{"formula": "Pt8Pb", "sg": "I4/mmm", "xc": "DFT-PBE", "net spin moment [μB per atom]": 0.00}
{"formula": "Ti2Co3Ni3", "sg": "P63/mmc", "xc": "DFT-r2SCAN", "crystal density [g/cm3]": 8.11, "formation energy ΔEcp relative to the most competing phases [meV/atom]": 33, "atomization energy per atom [eV atom⁻¹]": 4.99, "DOS at the Fermi level [per eV per atom]": 0.54}
{"formula": "AcRuO3", "sg": "Pm-3m", "xc": "DFT-r2SCAN", "formation energy per atom [eV atom⁻¹]": -2.30}
{"formula": "BaFe2O4", "sg": "F-43m", "xc": "r2SCAN+U", "maximum magnetic moment on an individual atom [μB]": 3.62, "saturation magnetization [T]": 0.00, "min(E_non-FM) − EFM [meV per magnetic atom]": -453.4, "experiment": "BaFe2O4 (Cmc21): ordered moment = 4.58 μB (for Fe)"}
{"formula": "TlAsTe2", "sg": "R-3m", "xc": "DFT-HSE06", "Eg^HSE06 [eV]": 0.43, "experiment": "TlAsTe2 (amorphous): optical gap = 0.62 eV (300 K)"}
{"formula": "KMo2Br7", "sg": "Fmm2", "xc": "DFT-HSE06", "calculated bandgap energy [eV]": 2.55}
{"formula": "RbGeCl3", "sg": "Pc", "xc": "r2SCAN+rVV10", "crystal density [g/cm3]": 2.93, "formation energy ΔEcp relative to the most competing phases [meV/atom]": 20, "atomization energy per atom [eV atom⁻¹]": 3.31}
{"formula": "KLaNbMoO6", "sg": "P63/mmc", "xc": "DFT-r2SCAN", "crystal density [g/cm3]": 5.89, "formation energy ΔEcp relative to the most competing phases [meV/atom]": 77, "atomization energy per atom [eV atom⁻¹]": 6.17}
{"formula": "mixed-valence perovskite CsAuCl3", "xc": "DD-r2SCANH with spin-orbit coupling", "DD-r2SCANH minimum direct gap minus fundamental gap [eV]": 0.04}
{"formula": "BaZrO3", "sg": "Imma", "xc": "diffusion Monte Carlo on cohesion (with LDA's fixed nodes, against r2SCAN)", "diffusion Monte Carlo correction to the cohesive energy [eV atom⁻¹]": 0.05}
{"formula": "Ta2Ni2SiP", "sg": "Pmc21", "xc": "DFT-PBE", "net spin moment [μB per atom]": 0.00}
{"formula": "Ca4SbAsO", "sg": "P4/nmm", "xc": "r2SCAN+rVV10", "formation energy per atom [eV atom⁻¹]": -1.93}
{"formula": "LiBiO2", "sg": "P1", "xc": "DFT-r2SCAN", "net spin moment [μB per atom]": 0.00}
{"formula": "Ba2FeSbO6", "sg": "Fm-3m", "xc": "r2SCAN+U", "net spin moment [μB per atom]": 0.00}
{"formula": "CsAu2As", "sg": "Pnma", "xc": "DFT-r2SCAN", "calculated bandgap energy [eV]": 1.63}
{"formula": "LaYNiMnO6", "sg": "P21", "xc": "DFT-r2SCAN", "formation energy per atom [eV atom⁻¹]": -2.84}
{"formula": "Li4Cu6PS5", "sg": "P-6m2", "xc": "DFT-r2SCAN", "formation energy per atom [eV atom⁻¹]": -0.57}
{"formula": "ZrBrCl", "sg": "P21/m", "xc": "r2SCAN+rVV10", "V/N [Å^3/atom]": 23.9}
{"formula": "Li2Mn4Au3", "sg": "Aem2", "xc": "DFT-r2SCAN", "crystal density [g/cm3]": 9.79, "atomization energy per atom [eV atom⁻¹]": 3.28, "DOS at the Fermi level [per eV per atom]": 0.342}
{"formula": "HfAs", "sg": "Fm-3m", "xc": "DFT-PBE", "net spin moment [μB per atom]": 0.00}
{"formula": "BaZrF6", "sg": "Fm-3m", "xc": "DFT-r2SCAN", "V/N [Å^3/atom]": 24.6, "experiment": "BaZrF6 (Cmme): volume = 15.02 Å³/atom (293 K, diffraction)"}
{"formula": "MnTi2S6", "sg": "P-3m1", "xc": "r2SCAN+rVV10", "conduction band edge spin splitting [eV]": 0.00}
{"formula": "W7Os3B2C6", "sg": "P-6m2", "xc": "DFT-r2SCAN", "formation energy per atom [eV atom⁻¹]": -0.14}
{"formula": "RbNiO2", "sg": "C2/m", "xc": "r2SCAN+U", "crystal density [g/cm3]": 5.65, "formation energy ΔEcp relative to the most competing phases [meV/atom]": 148}
{"formula": "MgBeSi3C4", "sg": "P3m1", "xc": "DFT-PBE", "net spin moment [μB per atom]": 0.00}
{"formula": "TlAgHgTe2", "sg": "I-4m2", "xc": "r2SCAN+rVV10", "formation energy per atom [eV atom⁻¹]": -0.16}
{"formula": "IrTeBr", "sg": "P63mc", "xc": "r2SCAN+D4", "formation energy per atom [eV atom⁻¹]": -0.31}
{"formula": "β-KSbP2Se6", "sg": "P21", "xc": "DFT-PBE", "formation energy per atom [eV atom⁻¹]": -0.38}
{"formula": "Na2ZnO2", "sg": "Ibam", "xc": "r2SCAN+U", "net spin moment [μB per atom]": 0.00}
{"formula": "KTaWO6", "sg": "R3", "xc": "DFT-r2SCAN", "formation energy per atom [eV atom⁻¹]": -2.62}
{"formula": "CaZnIn", "sg": "P63/mmc", "xc": "DFT-r2SCAN", "K0 [GPa]": 46}
{"formula": "MnFeAlB2", "sg": "Cmcm", "xc": "DFT-r2SCAN", "V/N [Å^3/atom]": 9.2}